DFT-PBEsol gives triclinic Te5Se7 in P1, no. 1 (under biaxial strain of -2% in the (001) plane) a theoretical E_gap of 0.00 eV.
In experiments on NiTe2 (P-3m1), the band gap is 0 eV (a metal, no gap). DFT (LDA) gives CdI2-type nickel ditelluride a theoretical E_gap of 0.00 eV.
DFT-PBEsol predicts that Ba2ScNbO6 in P4/mmm (+3% uniaxial strain along [110]) has a theoretical E_gap of 0.53 eV.
HSE06@PBE gives trigonal In4TeSe2S in P3m1, no. 156 (ordered, space group P3m1, 12% unlike pairs) a theoretical E_gap of 0.73 eV.
DFT (LDA) gives tetragonal cerium lanthanum tantalum sulfide CeLaTa2S2 in P4mm, no. 99 a theoretical E_gap of 0.00 eV.
DFT-HSE06 gives a 2D sheet of Bi2SeTe2 a theoretical E_gap of 1.37 eV.
HSE06@PBE gives SnSi2Se6 in C2 a theoretical E_gap of 1.52 eV.
DFT-PBE predicts that Nb2V2CN3 in Cm has a theoretical E_gap of 0.00 eV.
HSE06@PBE gives a 2D sheet of Ga2SeS a theoretical E_gap of 3.14 eV.
DFT-PBEsol gives cubic V6SiAs in Pm-3, no. 200 ([001] axis strained uniaxially by -1%) a theoretical E_gap of 0.00 eV.
DFT-PBEsol gives tetragonal Ti-W-Rh compound TiWRh2 in P4/mmm, no. 123 (under biaxial strain of +0.8% in the (001) plane) a theoretical E_gap of 0.00 eV.
Experiment gives MgTiO3 (R-3) a band gap of 3.7 eV (298 K). GW (G0W0 from PBE) predicts that MgTiO3 in R3m has a theoretical E_gap of 3.25 eV.
HSE06@PBE predicts that tetragonal potassium yttrium tin oxide KYSn2O6 in P4/mmm, no. 123 has a theoretical E_gap of 3.28 eV.
When BN (P63/mmc) is measured, the band gap is 5.8 eV (hexagonal (h-BN), reflection). GW (G0W0 from PBEsol) predicts that h-BN in P63/mmc has a theoretical E_gap of 5.09 eV.
WC predicts that a 2D sheet of MoSeTe (biaxial strain ε∥ = +4.5%) has a theoretical E_gap of 0.00 eV.
GW (G0W0 from PBEsol) gives trigonal tungsten molybdenum sulfide W2MoS6 in P3m1, no. 156 a theoretical E_gap of 1.46 eV.